Computed values

* Ir₃Rh₂ (I4/mmm, tetragonal), neutral V_Rh center, 25-atom host supercell: r²SCAN near-Fermi-level density of states (DOS, window half-width ≈ 0.4 eV) 1.070 states/eV per atom
* Mg₂In₅Bi(100) surface (Pbam, orthorhombic), 16.9 Å thick film: HSE near-Fermi-level density of states (DOS, window half-width ≈ 0.2 eV) 0.360 states/eV per atom
* MgLaSi₂ (I4₁/amd, tetragonal): GGA-PBEsol lattice constant a 4.275 angstrom, lattice parameter c 36.76 angstrom
* Hf₉TaNb₂O₃ (P3̄m1, trigonal): GGA-PBEsol near-Fermi-level density of states (DOS, window half-width ≈ 0.4 eV) 0.682 states/eV per atom
* Rh₃NiAl₆ (P3m1, trigonal), neutral Ni_Rh center (site 2 of 3), 30-atom host supercell: GGA-PBEsol near-Fermi-level density of states (DOS, window half-width ≈ 0.4 eV) 0.455 states/eV per atom
* Ca2MgS3 (Immm), (001) surface, 11.6 Å film: r2SCAN+D3(BJ) computed smallest direct gap 2.957 eV
* V₃Se₄(110) surface (C2/m, monoclinic), 16.0 Å thick film: GGA-PBEsol (remark: not the ground state) net magnetization 0.39 μB per atom
* NaSnF₂Cl (P2₁/m, monoclinic): vdW-DF3-opt2 (remark: doubtful) hole effective mass mh* harmonically averaged over directions 1.494 m0
* Cd5ZnSTe5 (P3m1): HSE computed largest energy gap near the Fermi level 1.163 eV, computed E_gap (HOMO-LUMO) 1.163 eV
* Pb₅SSe₄ (I4/m, tetragonal): r²SCAN volume 28.9 Å³/atom
* B3 AlAs, Cu_Al center, 1 out of 16: MACE-MPA-0 (machine-learned potential) ΔE_sub 1.85 eV
* Sr₂La₄Sn₃O₂ (I4/mmm, tetragonal): MACE-MPA-0 (machine-learned potential) (remark: without LO-TO splitting) highest optical phonon frequency at Γ 233 cm^-1
* K₃Ag₃As₂ (R3̄m, rhombohedral): r²SCAN lattice constant a 5.981 angstrom, lattice parameter c 21.46 angstrom; vs measured: a = 5.99, c = 21.35 Å (diffraction)
* Nb3Au2 (I4/mmm), Ge substituting for Au, 1 in 10: r²SCAN lattice constant a 3.401 angstrom, lattice parameter c 15.25 angstrom, average distance from the dopant site to its 14 nearest neighbors 3.035 angstrom, relative variation of the volume per atom -0.280 %
* Mg₆MnGa₂, (101̄0) surface slab, ≈14-Å-thick layer with the outermost Ga substituted by Al, indices in the ordered crystal's lattice basis: HSE12s near-Fermi-level density of states (DOS, window half-width ≈ 0.2 eV) 0.396 states/eV per atom, degree of spin polarisation around EF 0.36 %, maximum site-projected spin moment 4.544 μB
* YPd₂Ga, (100) surface slab, around 7 Å in thickness: BEEF-vdW workfunction 4.49 eV
* ZrIrPtZn (I4̄m2, tetragonal), Nb_Zr center, 1 out of 8: MACE-MPA-0 (machine-learned potential) ΔE_sub 0.92 eV
* HfFeGe (I4/mmm), (100) surface, 5.6 Å film: GGA-PBEsol near-Fermi-level density of states (DOS, window half-width ≈ 0.2 eV) 0.709 states/eV per atom, degree of spin polarisation around EF -17.57 %, maximum site-projected spin moment 2.017 μB
* Ca₆Au₅Cu (C2/m, monoclinic): r²SCAN lattice constant a 5.088 angstrom, cell parameter along the b axis 15.28 angstrom, lattice parameter c 7.173 angstrom
* Nb₂VSe₄(010) surface (C2/m, monoclinic), 5.2 Å thick film: r²SCAN (remark: not the ground state; doubtful) mean nearest-neighbour (NN) spacing 2.486 angstrom, vertical distance between the film's topmost and bottommost nuclei 4.276 angstrom, shortest nearest-neighbor distance 2.215 angstrom
* HfTi₃As₂P₂ (P3m1, trigonal), Se_P center (next to 6 Ti), 1 out of 8: GGA-PBEsol ΔE_sub 0.48 eV
* AgCuAsO4 (I-4): N12-SX maximum site-projected spin moment 0.759 μB
* Ru₄NiAl₂Ge₃ (Cm, monoclinic): PET-OMat-S (machine-learned potential) isotropic aggregate VS 2.778 km s⁻¹, Debye temperature (elastic) 389.8 K
* AgHg₂BSe₄(100) surface (I4̄, tetragonal), 8.6 Å thick film: r2SCAN+D4 ionization potential (IP) 5.07 eV
* Ti₂MoC₂Si (P6̄m2, hexagonal): r²SCAN lattice constant a 3.071 angstrom, lattice parameter c 17.46 angstrom
* MnFeSi2 (P21), (100) surface, 4.4 Å film: HSE (remark: doubtful: it includes the strain energy of another functional's geometry) surface energy σ 1.29 J m-2
* Ba₆Ni₅O₁₅ (R32, rhombohedral): TASK (remark: doubtful) computed largest energy gap near the Fermi level 0.536 eV
* Ir6Zn5Ge (Cmmm), (010) surface, 12.7 Å film: HSE near-Fermi-level density of states (DOS, window half-width ≈ 0.2 eV) 0.295 states/eV per atom
* La₃Al₃TlSn₂ (Cm, monoclinic): SevenNet-0 (machine-learned potential) volume 27.5 Å³/atom
* Ag₂SnSe₃ (Cmc2₁, orthorhombic): HSE electron effective mass 0.10 m0
* Ti6NbBi (Amm2): HSE near-Fermi-level density of states (DOS, window half-width ≈ 0.4 eV) 0.715 states/eV per atom, shear modulus (VRH average) 44.23 GPa, VRH-averaged elastic modulus E 118.5 GPa, polycrystalline Poisson's ratio ν (Hill average) 0.339, polycrystalline longitudinal sound velocity 5.165 km s⁻¹, isotropic aggregate VS 2.548 km s⁻¹
* CsK₃Hf₄Te₈ (R3m, rhombohedral): HISS computed energy band gap 0.00 eV